Computed values

Task: estimate the DFT (PBEsol) result for F$_6$NiZr (space group Fm-3m) (biaxially strained by +1.5% in the (001) plane, cell otherwise fixed).
Answer: magnetic moment per atom 0.25 μB/atom

Task: estimate the DD-RSH-CAM+SOC result for scheelite-type LuO$_4$V (space group I4$_1$/a).
Answer: computed electronic band gap 5.53 eV
Experiment gives LuO4V (I41/amd) a band gap of 3.79 eV (normal-incidence reflectance maximum).

Q: What does r2SCAN meta-GGA give for La2Ir2Ag (space group Immm)?
A: The E$_f$ is -0.60 eV atom⁻¹.

Task: estimate the HSE06+D3 result for CaI$_4$Sr (space group P2/m) (biaxially strained by -2% in the (100) plane) (remark: without LO-TO splitting).
Answer: highest optical phonon frequency at Γ 194 cm⁻¹

Task: estimate the M06-SX result for CaH$_3$Rb (space group Pm-3m).
Answer: cell volume per atom 19.0 Å³/atom
As measured, it has a volume of 18.80 Å³/atom (diffraction).

Task: estimate the non-SCC DFTB (tight binding) result for O$_2$Si (space group P6$_3$22) (+2.4% [0001] uniaxial strain, lateral dimensions fixed) (remark: without LO-TO splitting).
Answer: highest optical phonon frequency at Γ 1194 cm⁻¹
Experimentally, unstrained O2Si (rutile (stishovite), P42/mnm) has a highest zone-centre phonon of 967 cm⁻¹ (Raman scattering).

Q: What does vdW-DF3-opt2 give for Ca2CuBi (space group Immm)?
A: The cell volume per atom is 25.8 Å³/atom.

Task: estimate the DFT (PBEsol) result for PtRh (space group R-3m).
Answer: density of states N(E) averaged over approximately E$_F$ ± 0.2 eV 1.610 states/eV per atom and mean carrier speed at the Fermi energy 3.969 10⁵ m/s

Task: estimate the r2SCAN meta-GGA result for Cu$_2$O$_4$Si (space group I-42d) (biaxially strained by +0.8% in the (001) plane).
Answer: computed electronic band gap 0.00 eV

Task: estimate the r2SCAN-L result for AgPd$_2$Pt$_5$ (space group Amm2).
Answer: density of states N(E) averaged over approximately E$_F$ ± 0.4 eV 1.410 states/eV per atom and energy relative to the composition-weighted average of Ag$_3$Pt$_5$ and Pd$_3$Pt$_5$ in their Amm2 forms -6.108 meV per atom

Task: estimate the SCAN result for La$_4$PdPtSi$_6$ (space group C2) (remark: doubtful: it includes the strain energy of another functional's geometry).
Answer: E$_f$ -1.01 eV atom⁻¹

Task: estimate the DFT (PBEsol) result for KMgSb (space group P6$_3$/mmc) (remark: doubtful: two programs disagree under PBEsol).
Answer: min. optical phonon freq. at Γ (imag. as negative) 27.75 cm⁻¹